rock-salt BaS by r²SCAN → atomic volume 33 Å³ per atom [observed: volume 32.58 Å³/atom (diffraction)]
Rb₂BeSiO₄ (F-43m) by r²SCAN → D_calc 4.20 g cm⁻³, E_compound − E_competing phases -11 meV/atom, atomisation energy per atom 5.29 eV per atom
CsLiWO₄ (C222₁) by r²SCAN → D_calc 4.39 g cm⁻³, E_compound − E_competing phases -22 meV/atom, atomisation energy per atom 5.51 eV per atom
Os₂Al₂Si (I4/mmm) by r²SCAN → formation energy -0.5 eV per atom
TlSbO₃ (0001) (P-31c) by DD-RSH-CAM, with the vacuum from r2SCAN+rVV10 → DD-RSH-CAM ionization potential of the most stable surface 5.85 eV, depth of the DD-RSH-CAM conduction band minimum below the vacuum level 1.81 eV
Ni₂ZnGe (P2₁) by GGA-PBE → atomic volume 13 Å³ per atom
TlCuSc2Se4 (R3m) by r²SCAN → D_calc 5.89 g cm⁻³, atomisation energy per atom 4.38 eV per atom
beryllium-doped CuGaSe₂ with a dopant concentration of 10^20.2 cm⁻³, annealed at 600 °C after growth at 950 °C, an anion share of 1, a copper share of 1 and a hydrogen partial pressure of 10^0 bar by HSE (33% exact exchange) defect energies in mass action → decimal logarithm of the hole number density per cubic centimetre 20.08, μ − μ_sat -0.0918 eV
Sc6F11 (R-3m), (10-11) surface by r2SCAN+rVV10 → surface energy γ 0.1 J/m²
threefold F in HfO2, 3 nm on 1.6 nm of SiO2 with a dipole of −0.2 V by HSE → BE 0.000 eV
CuI containing 10^16.5 S atoms/cm³, grown at 350 °C and anion richness 0.74 (0 = anion-poor, 1 = anion-rich) by VASP (PBEsol with hybrid band edges) → decimal logarithm of the hole number density per cubic centimetre 19.12, acceptor ionisation energy 0.327 eV, log10(compensating charge concentration [cm^-3]) 18.14, log₁₀ solid solubility (cm⁻³) 18.35, μ − μ_sat -0.116 eV
RbAlMo₂O₈ (P-3) by r²SCAN → formation energy -2.4 eV per atom
Sr₂Y₂Cu₁₃ (R-3m) by GGA-PBE → E_compound − E_competing phases 63 meV/atom
Cu₂MgTe₂ (P-3m1) by r²SCAN → formation energy -0.4 eV per atom
NaCaAs (F-43m), Hᵢ by the study of a defect (r2SCAN+rVV10, against HSE06's band edges) → defect formation energy E_f (EF at midgap, most favorable chemical potentials) 1.25 eV
LiSrPt (10-10) (P6₃/mmc) by GGA-PBE → vacuum work function 2.7 eV